VNiGa [P63/mmc] was studied in DFT (PBEsol), where its net magnetic moment μ equals 0.00 μ_B/atom.
Within r2SCAN+rVV10, monoclinic Pd4AgTe [#11] is found to have a density of 10.94 g/cc, a signed distance to the hull of all other phases (positive above) of 12 meV per atom, a cohesive energy of 4.12 eV atom⁻¹ and a N(E_F) of 0.46 per eV per atom.
monoclinic Cd2Sn2As3N [#5] was studied in DFT (r2SCAN), where its density equals 5.95 g/cc, its signed distance to the hull of all other phases (positive above) equals 108 meV per atom, its cohesive energy equals 2.81 eV atom⁻¹ and its N(E_F) equals 0.00 per eV per atom.
orthorhombic Ca3Ti2O7 [#36] was studied in hybrid DFT (HSE06), where its calculated band gap E_g equals 4.09 eV. Measurements on it find a band gap of 3.94 eV (single crystal, 300 K, optical absorption).